Simulation summary

Q: What does DFT (LDA) give for CsAu (Fm-3m)?
A: The average volume per atom is 39.4 Å^3/atom.
As measured, CsAu (Pm-3m) has a volume of 38.60 Å³/atom (293 K, diffraction).

Task: estimate the PET-MAD-S 1.6 (machine-learned potential) result for LuCs3BrCl5 (#1).
Answer: average volume per atom 38.3 Å^3/atom

Task: estimate the DFT-HSE06 result for Mg3ZnSe4 (magnesium zinc selenide) (#166).
Answer: average volume per atom 20.0 Å^3/atom

Q: What does HISS give for SnSi4C (#44) (at p = 12 GPa)?
A: The average volume per atom is 16.7 Å^3/atom.

Q: What does PET-MAD-S 1.6 (machine-learned potential) give for intermetallic Au2AgZn (#123) (at p = 9 GPa)?
A: The average volume per atom is 15.5 Å^3/atom.

Task: estimate the LDA+U result for Ti2SiO (#160).
Answer: average volume per atom 12.3 Å^3/atom

Task: estimate the rVV10 result for TiV2S5Te (#156).
Answer: average volume per atom 19.8 Å^3/atom

Q: What does PET-MAD-S 1.6+D3(BJ) (machine-learned potential) give for ScTaO4 (P21/c)?
A: The average volume per atom is 11.8 Å^3/atom.

Q: What does MS-B86bl give for Hf3N (hafnium nitride) (#182)?
A: The average volume per atom is 17.2 Å^3/atom.

Q: What does MACE-MPA-0 (machine-learned potential) give for intermetallic Y6InAgZn4 (#139)?
A: The average volume per atom is 23.8 Å^3/atom.

Task: estimate the r2SCAN+rVV10 result for BaZnO2 (barium zinc oxide) (#152).
Answer: average volume per atom 16.6 Å^3/atom
Measurements on BaZnO2 (P3121) find a volume of 17.00 Å³/atom (diffraction).

Task: estimate the DFT (LDA) result for KNa2Sb (Fm-3m) (-0.8% biaxial strain in the (001) plane).
Answer: average volume per atom 26.3 Å^3/atom

Q: What does DFT-HSE06 give for Sc4S3O4 (Amm2)?
A: The average volume per atom is 14.1 Å^3/atom.

Q: What does DFT (LDA) give for CeFeGe3 (cerium iron germanide) (#107) (+1% [001] uniaxial strain)?
A: The average volume per atom is 17.3 Å^3/atom.

Task: estimate the TM result for ZrTi2InB (P4/mmm).
Answer: average volume per atom 17.3 Å^3/atom

Q: What does DFT (LDA) give for intermetallic ZrIr2In (#123)?
A: The average volume per atom is 16.4 Å^3/atom.

Task: estimate the DFT-PBEsol result for intermetallic V2MoAl (#71).
Answer: average volume per atom 13.9 Å^3/atom

Q: What does DFT-PBEsol give for Sr3Ca5Ru2N8 (strontium calcium ruthenium nitride) (#1)?
A: The average volume per atom is 15.8 Å^3/atom.

Task: estimate the DFT-HSE06 result for Mg3HgTe4 (magnesium mercury telluride) (#215).
Answer: average volume per atom 34.1 Å^3/atom

Q: What does MACE-MPA-0 (machine-learned potential) give for Na2AsInTe4 (#10)?
A: The average volume per atom is 29.9 Å^3/atom.

Task: estimate the MACE-MPA-0 (machine-learned potential) result for MgCdSn2O6 (magnesium cadmium tin oxide) (#6).
Answer: average volume per atom 14.6 Å^3/atom

Q: What does PET-OMAD-S (machine-learned potential) give for CdMgGe2P3As (#1) (+3% [010] uniaxial strain)?
A: The average volume per atom is 22.8 Å^3/atom.

Q: What does HSE06+D3(BJ) give for As2S3 (#62)?
A: The average volume per atom is 20.4 Å^3/atom.
When As2S3 (P21/c) is measured, the volume is 23.38 Å³/atom (diffraction).

Task: estimate the MACE-MPA-0+D3(BJ) (machine-learned potential) result for Ga3BP4 (#115) (+0.75% (001) biaxial strain).
Answer: average volume per atom 17.8 Å^3/atom

Q: What does PET-MAD-S 1.6 (machine-learned potential) give for Cu2MgSnS4 (I-42m)?
A: The average volume per atom is 20.7 Å^3/atom.

Task: estimate the optPBE-vdW result for intermetallic MgIr4Zn2Ga (#123).
Answer: average volume per atom 14.4 Å^3/atom

Task: estimate the GAM result for PtPd2NiGe2 (P-4m2).
Answer: average volume per atom 15.0 Å^3/atom

Task: estimate the DFT (LDA) result for NiAlGe (nickel aluminum germanide) (#216) (at p = 4 GPa).
Answer: average volume per atom 13.6 Å^3/atom

Q: What does WC give for In4PAs2Sb (#121)?
A: The average volume per atom is 29.5 Å^3/atom.

Q: What does MACE-MPA-0 (machine-learned potential) give for SnSi6C (#111) (-1.2% (001) biaxial strain)?
A: The average volume per atom is 18.6 Å^3/atom.

Q: What does MS0 give for FePTe (#14)?
A: The average volume per atom is 16.4 Å^3/atom.

Task: estimate the DFT (LDA) result for MgGa2PbN4 (I-42m).
Answer: average volume per atom 12.7 Å^3/atom